Calculated properties

Sn5Ge4 in P-3m1 by DFT-r2SCAN → magnetic moment per atom 0.00 μ_B/atom
trigonal AlMo5O9 in P-3, #147 by r2SCAN+U → mean atomic volume 11.4 A^3/atom
rhombohedral IrO3 in R-3c, #167 by r2SCAN+rVV10 → mean atomic volume 10.5 A^3/atom
hexagonal PbF2 in P63/mmc, #194 by G₀W₀@r2SCAN (with r2SCAN's spin-orbit coupling added) → computed direct bandgap Eg,dir (G0W0 with SOC) 6.24 eV, computed energy of the minimum direct gap above Eg in G₀W₀ with SO coupling 0.32 eV
BaTi2O4 in P2/c by r2SCAN+U → mean atomic volume 14.6 A^3/atom
trigonal Ti2Co6NiSi3 in P-3m1, #164 by DFT-r2SCAN → largest local moment 1.43 μB, net magnetization 0.65 T, magnitude of the spin polarisation of the Fermi-level density of states 3 %, ferromagnetic stabilization energy relative to the lowest competing magnetic order 52 meV per magnetic atom
O1-CoO2 by r2SCAN+U+rVV10 → computed energy band gap 1.29 eV
orthorhombic LiCdBi in Pnma, #62, start: HSE06 by G₀W₀@HSE06 with spin-orbit coupling → G0W0 class margin 0.43 eV, E_inv (G0W0, negative for inverted bands) -0.43 eV, lasting inversion energy E_inv at the G_0W_0 level -0.43 eV
CrRu2Rh2 in Cmcm by DFT-r2SCAN → computed energy band gap 0.00 eV
hexagonal Ga8C in P63/mmc, #194 by DFT-r2SCAN → computed energy band gap 0.00 eV
tetragonal YCuOSe in P4/nmm, #129 by DFT-r2SCAN → theoretical density 6.27 g/cm³, E_hull (compound itself excluded from the hull) 13 meV atom⁻¹, atomization energy per atom 5.53 eV per atom
triclinic HgTaF6 in P-1, #2 by rev-vdW-DF2 → mean atomic volume 18.2 A^3/atom
monoclinic IrVO3 in Pm, #6 by PET-OMat, harmonic, on a structure that the potential relaxed and DFT didn't → wavenumber of the lowest-lying q = 0 optical phonon computed with an ML potential (negative for an unstable mode) 18 1/cm, highest zone-centre mode wavenumber from an ML force field neglecting LO/TO splitting 794 1/cm, lowest phonon frequency at cell-doubling wavevectors from a machine-learning potential (negative if imaginary) -54 1/cm, most negative phonon frequency (MLIP, 0 if no imaginary modes) -54 1/cm, MLIP maximum phonon frequency 818 1/cm
tetragonal CoS in P4/nmm, #129, (001)-oriented surface by r2SCAN+rVV10 → work function Φ 4.76 eV; vs experiment: CoS (P63/mmc): work function 4.21 eV (powder, UPS)
defect chalcopyrite CdGa2Te4 in I-4 by HSEsol → magnetic moment per atom 0.00 μ_B/atom
hexagonal Fe3As in P63/mmc, #194 by DFT-PBEsol → mean atomic volume 11.4 A^3/atom
CaTiP2O6 in P1 by r2SCAN+U → magnetic moment per atom 0.00 μ_B/atom
cubic KGaTe2 in I213, #199 by DFT-HSE06 → computed minimum vertical gap between the valence and conduction bands 1.48 eV, computed electronic band gap Eg with SOC included 1.30 eV, theoretical density 4.17 g/cm³, E_hull (compound itself excluded from the hull) 200 meV atom⁻¹
tetragonal Bi2Ni2S5 in P42/m, #84 by r2SCAN+rVV10 → theoretical density 6.13 g/cm³, E_hull (compound itself excluded from the hull) 120 meV atom⁻¹, atomization energy per atom 3.72 eV per atom
SrCa2LaNiFeNb2O12 in Cc by DFT-HSE06 → computed minimum vertical gap between the valence and conduction bands 3.44 eV
cubic Ti12Mn12C5 in F-43m, #216, (311)-oriented surface by DFT-r2SCAN → surface energy per unit area 2.24 J m⁻²
orthorhombic MnPtGe in Pnma, #62 by DFT-r2SCAN → magnetic moment per atom 0.00 μ_B/atom; vs experiment: MnPtGe (P-62c): saturation moment per atom 1.1 μB (powder, 1.8 K, SQUID magnetometry)
triclinic La12Cu5Si3BSe12S16 in P1, #1 by rev-vdW-DF2 → mean atomic volume 23.1 A^3/atom
orthorhombic Hf3BC2 in Cmcm, #63 by revTPSS → magnetic moment per atom 0.00 μ_B/atom